compound	space group	system	expt.	functional	remark	result
silver orthovanadate	P$\bar{1}$, #2	-	Ag3VO4 (C2/c): volume = 14.55 Å³/atom (153 K, diffraction)	PBEsol	doubtful: it relaxed to a cell whose proportions differ from the given one's by over 8%	volume 14 Å³ per atom
NbHfCN	P3m1, #156	-	-	rSCAN	-	density of states within about 0.2 eV of the Fermi level 0.608 states/eV per atom; mean Fermi velocity 3.022 10⁵ m/s
willemite-II Si3N4	I-43d	-3% biaxial strain in the (110) plane	unstrained Si3N4 (P63/m): volume = 10.39 Å³/atom (150 K, diffraction)	PBEsol	-	volume 9 Å³ per atom
tetragonal strontium disilicide	-	-2.4% uniaxial strain along [001]	unstrained SrSi2 (I41/amd): volume = 22.63 Å³/atom (diffraction)	PBE	-	volume 23 Å³ per atom